Crystal & Space group & System & measured & Functional & Remark & Result \\
\hline
Cu2MnHfS4 (copper manganese hafnium sulfide) & I-42m & - & - & HSE06 & - & magnetic moment per atom 0.00 Bohr magnetons per atom \\
Pb2MnZnO2SeS & P3m1 & - & - & MACE-MPA-0 (machine-learned potential) & without LO-TO splitting & highest phonon wavenumber at q = 0 (without LO–TO splitting) 474 cm-1 \\
intermetallic BaCdZn2 & R3m & - & - & PBEsol & - & c13 20.93 GPa; c33 59.74 GPa; c44 9.68 GPa; νH 0.311; longitudinal sound velocity vl (polycrystalline) 3.183 km s⁻¹; vt (polycrystal) 1.668 km s⁻¹ \\
ScInAl2O6 (scandium indium aluminum oxide) & Cm & lattice fixed to that of InGaAl2O6 & - & PBEsol & - & εs 15.0 \\
WTi2Si2C5 & R3m & external pressure of 7.5 GPa & - & PBEsol & - & computed E_gap 0.00 eV \\
Hf2SnO & Fdd2 & at 2 GPa & - & vdW-DF2 & - & N(E) within ~0.2 eV of EF 0.288 states/eV per atom \\
intermetallic DyCuPb & F-43m & - & - & PBEsol & - & N(E) within ~0.2 eV of EF 2.810 states/eV per atom; average Fermi velocity 0.510 10⁵ m/s; degree of spin polarisation around EF -93.05 %; G_VRH 31.83 GPa; modulus of elasticity (Hill average) 82.31 GPa; c11 123.4 GPa \\
Ga2SiSe & I-42d & - & - & r²SCAN & - & cell volume per atom 23.1 Å³ per atom \\
Sr2AuAsO6 & C2/m & +0.75% (010) biaxial strain & - & HSE06 & - & unit cell dimension a 10.73 Å; b lattice parameter 5.242 Å; unit cell dimension c 5.091 Å; calculated density 6.787 g cm⁻³; average distance from each atom to its closest neighbor 1.987 Å; min. As–1NN distance 1.774 Å \\
intermetallic La2Ir3CuGa4 & P-4m2 & - & - & HSE06 & - & N(E) within ~0.2 eV of EF 0.582 states/eV per atom \\
TiMo3As8 (titanium molybdenum arsenide) & Pm & - & - & MS-B86bl & doubtful: it includes the strain energy of another functional's geometry & enthalpy of formation -0.25 eV per atom \\
Pb2ScBiO6 (lead scandium bismuth oxide) & R-3 & - & - & r²SCAN & - & computed E_gap 1.81 eV \\
B2 TiPt & Pm-3m & - & - & LAK & - & N(E) within ~0.2 eV of EF 1.225 states/eV per atom; average Fermi velocity 4.311 10⁵ m/s \\
intermetallic Ag2Cu3PdSn2 & Pm & - & - & LDA & - & N(E) within ~0.2 eV of EF 0.321 states/eV per atom \\
Zr3TiNb2Ge4 (zirconium titanium niobium germanide) & Amm2 & under +6.75% shear between [001] and [010] & - & HSE06 & - & N(E) within ~0.2 eV of EF 0.376 states/eV per atom; ΔE vs. the undeformed cell 25.67 meV/atom; shear component of the stress tensor 6.792 GPa \\
intermetallic MnNiSn & F-43m & - & - & r²SCAN & - & magnetic moment per atom 1.24 Bohr magnetons per atom \\
Sr2Si3 (strontium silicide) & Cmcm & +1.2% (001) biaxial strain & - & PBEsol & - & computed E_gap 0.00 eV \\
PbZn3Te4 & R3m & - & - & r²SCAN & - & cell volume per atom 32.4 Å³ per atom \\
intermetallic NbMnRuGa & F-43m & - & - & TM & doubtful: it includes the strain energy of another functional's geometry & enthalpy of formation -0.35 eV per atom \\
ScPd5As (scandium palladium arsenide) & P4/mmm & - & - & PBEsol & - & cell volume per atom 15.7 Å³ per atom \\
intermetallic Ni3Pd & I4/mmm & ferromagnetic & - & HSE06 & - & N(E) within ~0.4 eV of EF 0.437 states/eV per atom; degree of spin polarisation around EF -51.99 %; maximum spin magnetic moment on a single atom 1.152 Bohr magnetons \\
TiMnSb (titanium manganese antimonide) & P4/nmm & under +1.12% shear between [001] and [100] & - & SevenNet-l3i5 (machine-learned potential) & - & ΔE vs. the undeformed cell 0.065 meV/atom; shear component of the stress tensor 0.108 GPa \\
LiYTi2O6 (lithium yttrium titanium oxide) & R3 & +1% [11-20] uniaxial strain & - & PBEsol & doubtful & CBM effective mass 1.88 m₀ \\
LaYScAlO6 & R3 & - & - & r2SCAN+rVV10 & - & cell volume per atom 12.3 Å³ per atom \\
intermetallic Mo2WPt6Cu3 & Cmmm & -1% (001) biaxial strain & - & r²SCAN & - & cell volume per atom 14.2 Å³ per atom \\
A15 V3Sn & - & (111) in-plane biaxial strain of -1.5%, no out-of-plane cell relaxation & - & r2SCAN+SOC & - & ΔE vs. the undeformed cell 8.027 meV/atom; mean in-plane stress (negative in compression) -5.819 GPa \\
Ta4Si3P & R-3m & - & - & PET-MAD-S 1.6 (machine-learned potential) & - & minimum optical phonon frequency ω_min at the Γ point (imaginary modes negative) 60.99 cm-1 \\
α-NbPd3 & - & -3% (110) biaxial strain & unstrained NbPd3 (I4/mmm): volume 14.90 Å³/atom (diffraction) & PBEsol & - & cell volume per atom 14.5 Å³ per atom \\
SnAlF5 & Immm & - & - & r²SCAN & - & cell volume per atom 14.8 Å³ per atom \\
pyrite platinum diphosphide & - & - & - & PBEsol & - & bulk modulus 197 GPa \\
MgLi2PbS4 (magnesium lithium lead sulfide) & I-42m & - & - & PBEsol+D3(BJ) & - & cell volume per atom 21.8 Å³ per atom \\
Pb5SSe2Te2 & R-3m & 43% unlike-species pairs, R-3m ordering & - & r²SCAN & doubtful & directional harmonic mean hole mass ⟨1/mh*⟩⁻¹ 0.144 m₀ \\